Calculated properties

Hf2S3Se (space group P3m1) was studied in rev-vdW-DF2, where its formation energy equals -1.63 eV per atom. Within SevenNet-l3i5 (machine-learned potential), InAl3O6 (space group R-3) is found to have a formation energy of -2.54 eV per atom. Within LAK, BaPtPb (space group P-6m2) (remark: doubtful: it includes the strain energy of another functional's geometry) is found to have a formation energy of -0.65 eV per atom. Within PBEsol, Ni3In2PBr (space group R3m) is found to have a formation energy of -0.28 eV per atom. Within PBEsol, TiVC2 (space group P4/mmm) is found to have a formation energy of -0.72 eV per atom. Within RPBE, YGa5 (space group P6/mmm) (remark: doubtful: it includes the strain energy of another functional's geometry) is found to have a formation energy of -0.16 eV per atom. Within vdW-DF2, KAlH4 (space group I-4m2) (remark: doubtful: it includes the strain energy of another functional's geometry) is found to have a formation energy of -0.44 eV per atom. In the lab, KAlH4 (Pnma) shows a formation enthalpy of -166.6 kJ/mol, or -0.2878 eV/atom. ZrSi3Ge4 (space group P3m1) was studied in PBEsol, where its formation energy equals 0.16 eV per atom. Within r2SCAN, Au2Cu2InSn (space group I4mm) is found to have a formation energy of -0.11 eV per atom. Al3BP3Sb (space group P3m1) was studied in PBE (remark: doubtful: it includes the strain energy of another functional's geometry), where its formation energy equals -0.12 eV per atom. Pb4SSe3 (space group P-6m2) was studied in PBEsol, where its formation energy equals -0.41 eV per atom. Ti3MoSi3Ge (space group Pm) was studied in r2SCAN (remark: doubtful: it includes the strain energy of another functional's geometry), where its formation energy equals -0.39 eV per atom. gamma′-Ni3Al (space group Pm-3m) was studied in PBE (remark: doubtful: it includes the strain energy of another functional's geometry), where its formation energy equals -0.42 eV per atom. In experiments on it, the formation enthalpy is -150.8 kJ/mol, or -0.3907 eV/atom (α'). Within PBE+D3, InGa3Te4 (space group P3m1) (remark: doubtful: it includes the strain energy of another functional's geometry) is found to have a formation energy of -0.34 eV per atom. Within WC, CoNiSi4 (space group R-3m) is found to have a formation energy of -0.51 eV per atom. Hg2SSe (space group Cm) was studied in r2SCAN (remark: doubtful), where its formation energy equals -0.21 eV per atom. Within PBE, LiZnF3 (space group Cmcm) is found to have a formation energy of -2.50 eV per atom. LaAl6 (space group Pm-3m) was studied in LDA, where its formation energy equals 0.60 eV per atom. Within MS2, LaYRu4As4 (space group C2/m) (remark: doubtful: it includes the strain energy of another functional's geometry) is found to have a formation energy of -0.79 eV per atom. Within MS2, TiSiO4 (space group I-4) (remark: doubtful: it includes the strain energy of another functional's geometry) is found to have a formation energy of -2.84 eV per atom. cotunnite-type SnCl2 was studied in LDA (remark: doubtful: it includes the strain energy of another functional's geometry), where its formation energy equals -1.18 eV per atom. In experiments on SnCl2 (Pnma), the formation enthalpy is -325 kJ/mol, or -1.12 eV/atom (298 K). Within PBEsol, TiMo (space group Cmmm) (remark: doubtful: it includes the strain energy of another functional's geometry) is found to have a formation energy of -0.08 eV per atom. Within PET-MAD-S 1.6+D3(BJ) (machine-learned potential), a sheet of In3SbTe6 is found to have a formation energy of -0.28 eV per atom. Within PBE, In2SeS (space group Pmn21) is found to have a formation energy of -0.49 eV per atom.